According to PBE+D3(BJ), SnPtS2Se2 (Pm) (+3% biaxial strain in the (001) plane) has a calculated band gap of 0.00 eV.
At the DFT-PBE level, ScHf$_{2}$TaO$_{8}$ (I-4) shows a calculated band gap of 3.80 eV.
At the HSE06@PBE level, MgLa2SiO6 (P4/mmm) shows a calculated band gap of 4.82 eV.
According to DFT-PBE, Cd5S2Se2Te (I4mm) has a calculated band gap of 0.00 eV.
According to DFT (r2SCAN), Hf$_{3}$TiN$_{4}$ (Pm-3m) (-1% isotropic strain within the (111) plane) has a calculated band gap of 0.00 eV.
At the DFT-PBE level, Ni$_{3}$Sn$_{2}$Bi$_{2}$ (Cm) (P = 3 GPa) shows a calculated band gap of 0.00 eV.
At the hybrid DFT (HSE06) level, Pb$_{3}$ZrTi$_{2}$O$_{9}$ (P4/mmm) (remark: doubtful: the k-points may have missed a band edge, or a crossing of bands) shows a calculated band gap of 2.86 eV.
According to PBE+D3(BJ), In$_{2}$SbI (P6$_{3}$mc) (+2% (0001) biaxial strain, out-of-plane dimension fixed) has a calculated band gap of 0.70 eV.
At the HSE06@PBE level, a sheet of Mo3S4Se2 (+0.5% biaxial strain in its plane) shows a calculated band gap of 2.31 eV.
At the DFT (LDA) level, HfTiTa$_{2}$O$_{8}$ (C222) shows a calculated band gap of 0.00 eV.
At the DFT-PBEsol level, HfZr$_{3}$O$_{8}$ (Pmm2) shows a calculated band gap of 4.08 eV.
According to GW (G0W0 from PBE), Ru$_{2}$GeSi (P2$_{1}$) ([010] axis strained uniaxially by -2.25%) (remark: doubtful: the gap is so narrow that the bands may be crossed or inverted) has a calculated band gap of 0.14 eV. In the lab, unstrained RuSi0.5Ge0.5 (alloy, P213) shows a band gap of 0.2 eV (electrical transport).
According to GW (G0W0 from PBE), wurtzite boron monophosphide (+0.5% isotropic strain within the (0001) plane) has a calculated band gap of 1.75 eV. Measurements on unstrained BP (F-43m) find a band gap of 2.0 eV (300 K).
According to DFT-PBEsol, Sr$_{4}$HgCdGe$_{2}$ (R-3m) (-3% isotropic strain within the (11-20) plane) has a calculated band gap of 0.00 eV.
At the GFN1-xTB (tight binding) level, B$_{2}$NP (P3m1) shows a calculated band gap of 1.18 eV.
At the DFT-PBE level, a 2D slab of Zr$_{2}$SnPtTe$_{8}$ shows a calculated band gap of 0.00 eV.